## Rb2LiFeF6 (P4/mmm)
r2SCAN+U results
volume: 14.2 Å³ per atom
expt.: Rb2LiFeF6 (R-3m): volume = 14.37 Å³/atom (diffraction)

## HgTe2Tl2 (I-42d)
r2SCAN+rVV10 results
volume: 34.7 Å³ per atom

## AlO4P (R-3m)
r2SCAN+rVV10 results
volume: 14.8 Å³ per atom
expt.: AlO4P (P3121): volume = 12.86 Å³/atom (diffraction)

## RaCa5Bi4 (P-3m1)
r2SCAN+rVV10 results
volume: 38.2 Å³ per atom

## BeCuP2Sc (P3m1)
r2SCAN results
volume: 14.9 Å³ per atom

## EuF7Sn (P21)
r2SCAN results
volume: 15.5 Å³ per atom
expt.: volume = 15.08 Å³/atom (293 K, diffraction)

## La2MnVO6 (P21/c)
r2SCAN+U results
volume: 12.5 Å³ per atom

## SbSeI (R-3m)
rev-vdW-DF2 results
volume: 33.3 Å³ per atom
expt.: SbSeI (Pnma): volume = 31.15 Å³/atom (diffraction)

## B2FeV (Pmma)
r2SCAN results
volume: 8.6 Å³ per atom

## In4Lu5Ni2 (Pbam)
r2SCAN results
volume: 21.8 Å³ per atom

## Be2Pd3U (P6/mmm)
PBE results
volume: 15.0 Å³ per atom

## CrLaSb3 (Pbcm)
r2SCAN+rVV10 results
volume: 25.9 Å³ per atom

## KO2V (P41212)
r2SCAN results
volume: 16.1 Å³ per atom

## LiZn2InTe4 (I-42m)
r2SCAN results
volume: 30.7 Å³ per atom

## K2AgCuF6 (P4/mbm)
r2SCAN results
volume: 14.9 Å³ per atom

## KB2H7 (C2)
r2SCAN results
volume: 11.4 Å³ per atom

## La3Se3Sn (C2)
r2SCAN results
volume: 28.5 Å³ per atom

## EuMgPd2 (Fm-3m)
PBE results
volume: 20.4 Å³ per atom

## KBaF3 (Pm-3m)
r2SCAN results
volume: 25.5 Å³ per atom

## BiBrHgSe2 (C2/m)
r2SCAN+rVV10 results
volume: 27.5 Å³ per atom

## IrLi4O6Zn (Cm)
r2SCAN results
volume: 9.7 Å³ per atom

## B4MnNO6 (I-4m2)
r2SCAN results
volume: 8.0 Å³ per atom

## Fe6Sc2Zr (I41/amd)
r2SCAN results
volume: 14.7 Å³ per atom

## PRb3 (P63/mmc)
r2SCAN results
volume: 40.5 Å³ per atom